Computed values

DFT-HSE06 run on RaAlInTe4 (I222), -1.2% uniaxial strain along [100] finished: calculated energy gap = 1.90 eV
sX-LDA run on rock-salt NbC (Fm-3m) finished: calculated energy gap = 0.00 eV; vs experiment: band gap = 0 eV (NaCl type, a metal, no gap)
DFT-r2SCAN run on BaSrZn2Ge2 (P-3m1) finished: calculated energy gap = 0.00 eV
DFT-HSE06 run on AuInAg2 (P4mm) finished: calculated energy gap = 0.00 eV
DFT-HSE06 run on Cs2PdS2 (Immm) finished: calculated energy gap = 2.23 eV
DFT-r2SCAN run on Ga2Al5P7 (R3m), constrained to the Ga2Al5As7 lattice finished: calculated energy gap = 1.95 eV
r2SCANh run on TeSe2 (R-3m), +1.5% uniaxial strain along [1-100], other dimensions held (remark: doubtful) finished: calculated energy gap = 0.45 eV
BLYP run on CdZrAg (P63/mmc) finished: calculated energy gap = 0.00 eV
sX-LDA run on Sn2HfSiO6 (R3) finished: calculated energy gap = 2.27 eV
DFT (LDA) run on In2AlGaAs2Sb2 (Pm), (001) biaxial strain, ε_∥ = +3%, ε_⊥ = 0 finished: calculated energy gap = 0.00 eV
HISS run on ordered Sn0.5Ge2.5N4 (F-43m), biaxially strained by +1.6% in the (001) plane finished: calculated energy gap = 3.65 eV
r2SCAN+SOC run on Ag5AuCu2 (I4/mmm) finished: calculated energy gap = 0.00 eV
DFT-HSE06 run on ZnGaAlSeTe3 (P1) finished: calculated energy gap = 2.24 eV
DD-RSH-CAM run on AlBN2 (R3m), external pressure of 20 GPa finished: calculated energy gap = 5.05 eV
DFT-PBEsol run on MgTiIr2 (Fm-3m) (remark: doubtful: the gap is so narrow that the bands may be crossed or inverted) finished: calculated energy gap = 0.03 eV
r2SCAN+SOC run on Li3MoO3F3 (R3), biaxially strained by +1% in the (0001) plane finished: calculated energy gap = 4.43 eV
r2SCAN+rVV10 run on A15 V3Sn finished: calculated energy gap = 0.00 eV; vs experiment: band gap = 0 eV (a metal, no gap)
DFT-HSE06 run on Si4C3Ge (Pmm2), biaxially strained by +2% in the (001) plane finished: calculated energy gap = 0.00 eV
DFT-HSE06 run on Ag4Zn2InGa (Cmmm), uniaxial [001] strain of -0.75% finished: calculated energy gap = 0.00 eV
DFT-HSE06 run on NaLi2LaSb2 (P-3m1) finished: calculated energy gap = 0.58 eV
DFT-PBEsol run on LaIrSn3 (I4mm) finished: calculated energy gap = 0.00 eV
PBEsol+DMFT run on MnFe2ZnN (P4/mmm), biaxially strained by +2% in the (110) plane finished: calculated energy gap = 0.00 eV
HLE16 run on ordered Sn1.5Ge0.5O3 (R3) finished: calculated energy gap = 3.25 eV
mBJ run on wurtzite InP (P6_3mc) finished: calculated energy gap = 1.61 eV; vs experiment: InP (P63mc): band gap = 1.42 eV (nanostructure, 300 K, photoluminescence)
r2SCAN+D3(BJ) run on Lu3ScC2Cl4 (Pm) finished: calculated energy gap = 1.11 eV
mBEEF run on Mg2GaBiO6 (R3), (10-10) biaxial strain, ε_∥ = -4.5%, ε_⊥ = 0 finished: calculated energy gap = 2.18 eV
DFT-r2SCAN run on Zn6S2Se3Te (P3m1) finished: calculated energy gap = 0.84 eV
DFT-PBEsol run on orthorhombic-I ZrO2 (Pbca) finished: calculated energy gap = 3.74 eV; vs experiment: ZrO2 (phase not stated): band gap = 5.6 eV (nominal reported gap)
DFT-HSE06 run on RbI2 (C2/m), constrained to the CsI2 lattice finished: calculated energy gap = 2.91 eV
DFT-HSE06 run on Ga2O3 (R3m), biaxially strained by -1% in the (0001) plane finished: calculated energy gap = 3.90 eV; vs experiment: unstrained Ga2O3 (beta (monoclinic), C2/m): band gap = 4.7 eV (XPS O 1s energy loss)
DFT-HSE06 run on Sn2Si7C (R3m), biaxially strained by -1.5% in the (0001) plane finished: calculated energy gap = 0.00 eV
DFT-HSE06 run on Mo3RhPt2 (P4/mmm), constrained to the Ta3RhPt2 lattice finished: calculated energy gap = 0.00 eV